Simulation summary

ScPd5Sb (space group P4/mmm) by AM05 -> volume 17 Å³/atom
Ga2AlAsS3 (space group Cm) by DFT-r2SCAN -> volume 23 Å³/atom
Ta2VSi2Ge (space group Cmmm) by DFT-PBEsol -> volume 15 Å³/atom
SrCu (space group R-3m), -3% uniaxial strain along [0001] by r2SCAN+SOC -> volume 30 Å³/atom
Mg3BN3 (space group P4/mmm) by DFT-r2SCAN -> volume 11 Å³/atom; vs experiment: Mg3BN3 (P63/mmc): volume 12.46 Å³/atom (diffraction)
Sr3N2 (space group C2/m) by DFT-HSE06 -> volume 21 Å³/atom
Sc3ZnIn2 (space group P4/mmm) by DFT-r2SCAN -> volume 21 Å³/atom
BaAg2PtAu (space group I4mm) by rMS-RPBEl -> volume 23 Å³/atom
BaCaZn2Ge2 (space group P-3m1) by PET-OMAD-S (machine-learned potential) -> volume 24 Å³/atom
K2MgH3F (space group Immm), (001) in-plane biaxial strain of +2% by PET-MAD-S 1.6 (machine-learned potential) -> volume 16 Å³/atom
SrCl2 (space group P42/mnm) by DFT-HSE06 -> volume 34 Å³/atom; vs experiment: SrCl2 (Fm-3m): volume 28.30 Å³/atom (diffraction)
Ba2SrCaCd (space group P4/mmm) by vdW-DF-cx -> volume 49 Å³/atom
YTiN2 (space group R-3m) by DFT-r2SCAN -> volume 12 Å³/atom
Sc2HfIr2 (space group P-3m1), +0.75% uniaxial strain along [11-20] by HSE12s -> volume 20 Å³/atom
SnCSi (space group P3m1) by DFT-PBEsol -> volume 17 Å³/atom
AgInGeSe4 (space group I-4), +1% uniaxial strain parallel to [001] by MACE-MPA-0 (machine-learned potential) -> volume 28 Å³/atom